Calculated properties

- Hg$_3$Bi$_2$S$_2$Cl$_8$ (space group C2/m, monoclinic): rev-vdW-DF2 effective mass of electrons 1.59 m0
- MnCo$_7$ (space group Im$\bar{3}$m, cubic): MEAM (force field) K$_0$ 194 GPa
- AlW$_3$ (space group Immm, orthorhombic): DFT (LDA) N(E) within ~0.2 eV of E$_F$ 0.637 states/eV per atom, average Fermi velocity 4.242 10⁵ m/s
- Pb4Ga4GeS12 (space group P-421c), +3.6% biaxial strain in the (001) plane: DFT (r2SCAN) E(ε) − E(0) 11.78 meV/atom, average in-plane normal stress (+ tensile, − compressive) 2.018 GPa
- In$_3$GaSe$_3$S (space group Cm, monoclinic): rev-vdW-DF2 harmonic mean of the directional hole effective masses 0.138 m0
- La$_2$MnCuSi$_4$ (space group Amm2, orthorhombic): MACE-MPA-0 (machine-learned potential) Voigt–Reuss–Hill shear modulus 44.24 GPa, isotropic Young's modulus in the Voigt–Reuss–Hill (VRH) scheme 112.4 GPa, ν (Hill average) 0.270, longitudinal acoustic velocity (polycrystalline average) 5.042 km s⁻¹, polycrystalline shear wave velocity 2.829 km s⁻¹, Debye characteristic temperature from elastic data 350.7 K
- Ba$_2$CaNbS$_6$ (space group C2/m, monoclinic), external pressure of 1 GPa: DFT (r2SCAN) cell parameter a 12.31 Å, b-axis length 6.751 Å, lattice parameter c 7.480 Å, density 3.925 g/cm³, mean nearest-neighbour (NN) spacing 2.600 Å, shortest S–neighbor distance in the first coordination shell 2.426 Å
- Sr$_2$Ta$_2$O$_7$ (strontium pyrotantalate) (space group Cmc2$_1$, orthorhombic), biaxially strained by +2% in the (001) plane: hybrid DFT (HSE06) calculated smallest direct gap 4.289 eV [observed: unstrained Sr2Ta2O7 (Cmcm): band gap 4.6 eV]
- Ni$_2$Cu$_7$ (space group Immm, orthorhombic): MACE-MPA-0 (machine-learned potential) (remark: without LO-TO splitting) maximum zone-center phonon frequency (no LO-TO splitting) 243 cm-1
- CdSnSeTe (space group P6$_3$mc, hexagonal): DFT (LDA) harmonic mean of the directional hole effective masses 0.283 m0
- BaSiH6 (space group Fm-3m): PET-MAD-S 1.6 (machine-learned potential) elastic stiffness coefficient c$_{11}$ 72.32 GPa, elastic stiffness coefficient c$_{12}$ 5.19 GPa, elastic stiffness coefficient c$_{44}$ -0.85 GPa
- YIrInGa4 (space group P4/mmm): DFT (r2SCAN) N(E) within ~0.2 eV of E$_F$ 0.262 states/eV per atom
- Pb$_2$SeTe (space group Fd$\bar{3}$m, cubic): PET-OMAD-S (machine-learned potential) formation energy from the elements -0.4 eV per atom
- Ti$_3$Pt$_2$NiSi$_3$ (space group Imm2, orthorhombic): vdW-DF2 calculated energy band gap 0.9 eV
- Ba$_2$Si$_3$O$_8$ (dibarium trisilicate) (space group P2$_1$, monoclinic), biaxially strained by -1.5% in the (001) plane: r2SCAN+D3(BJ)-ATM E(ε) − E(0) 2.412 meV/atom, average in-plane normal stress (+ tensile, − compressive) -1.682 GPa
- C$_{26}$H$_8$Br$_2$F$_{14}$N$_2$O$_4$ (space group P$\bar{1}$, triclinic), external pressure of 2 GPa: r2SCAN+D3(BJ) cell volume per atom 10 Å³/atom [observed: C26H8Br2F14N2O4 (P-1) at ambient pressure: volume 11.57 Å³/atom (100 K, diffraction)]
- Hf3Mn2Pd (space group P4/mmm): SevenNet-0 (machine-learned potential) cell volume per atom 17 Å³/atom
- Y$_5$ScNi$_2$Zn$_4$ (space group C2/m, monoclinic), biaxially strained by +1% in the (001) plane: HSE12s N(E) within ~0.4 eV of E$_F$ 0.550 states/eV per atom, E(ε) − E(0) 1.542 meV/atom, average in-plane normal stress (+ tensile, − compressive) 1.249 GPa
- Sr$_2$AlNbO$_6$ (strontium aluminum niobate) (space group Fm$\bar{3}$m, cubic), +3% biaxial (001) strain at constant perpendicular cell length: PET-OMat-S (machine-learned potential) E(ε) − E(0) 23.95 meV/atom, average in-plane normal stress (+ tensile, − compressive) 9.626 GPa
- Mg$_3$Cu$_2$Pb$_2$P$_4$ (space group P$\bar{3}$m1, trigonal): PET-OMat-S (machine-learned potential) elastic stiffness coefficient c$_{44}$ 19.33 GPa, ν (Hill average) 0.291, longitudinal acoustic velocity (polycrystalline average) 3.941 km s⁻¹, polycrystalline shear wave velocity 2.141 km s⁻¹, Debye characteristic temperature from elastic data 261.5 K
- TeBr (space group C2/m, monoclinic), +2.25% shear, axes [010] and [100]: HSE06@PBE calculated energy band gap 1.4 eV
- Fe$_3$CoSi$_4$ (space group R3, rhombohedral), biaxially strained by +3.6% in the (0001) plane: OFR2 net spin moment 0.4 μ_B/atom
- C$_6$H$_8$N$_2$O$_2$ (space group P2$_1$/c, monoclinic), +2.4% biaxial (001) strain at constant perpendicular cell length: r2SCAN+D4 calculated energy band gap 2.4 eV
- In2B4P3Sb3 (space group P3m1): LAK N(E) within ~0.4 eV of E$_F$ 0.162 states/eV per atom
- Zr$_2$IrCo (space group R$\bar{3}$m, rhombohedral), +0.75% shear, axes [110] and [001]: BEEF-vdW calculated energy band gap 0.0 eV
- Cu$_3$BiTe$_4$ (space group P$\bar{4}$3m, cubic): SOGGA cell volume per atom 28 Å³/atom
- TiPtNi$_2$Si$_4$ (space group Pm, monoclinic): LAK N(E) within ~0.2 eV of E$_F$ 0.494 states/eV per atom
- H2MnO2 (space group C2/m): rev-vdW-DF2 calculated energy band gap 0.8 eV
- K$_2$Li$_2$TiSe$_4$ (space group C222, orthorhombic): DFT (r2SCAN) calculated energy band gap 2.1 eV
- Ni$_2$ZnSn$_4$ (space group R$\bar{3}$m, rhombohedral): DFT-PBEsol N(E) within ~0.2 eV of E$_F$ 0.383 states/eV per atom
- CaCoNiSi2 (space group P42/mmc): DFT-PBEsol cell volume per atom 15 Å³/atom
- Hf$_2$TiO (space group Cc, monoclinic), keeping the Hf$_2$ZrO lattice: MACE-MPA-0 (machine-learned potential) Voigt–Reuss–Hill shear modulus 49.41 GPa, isotropic Young's modulus in the Voigt–Reuss–Hill (VRH) scheme 129.5 GPa, ν (Hill average) 0.310, longitudinal acoustic velocity (polycrystalline average) 4.245 km s⁻¹, polycrystalline shear wave velocity 2.227 km s⁻¹, Debye characteristic temperature from elastic data 285.4 K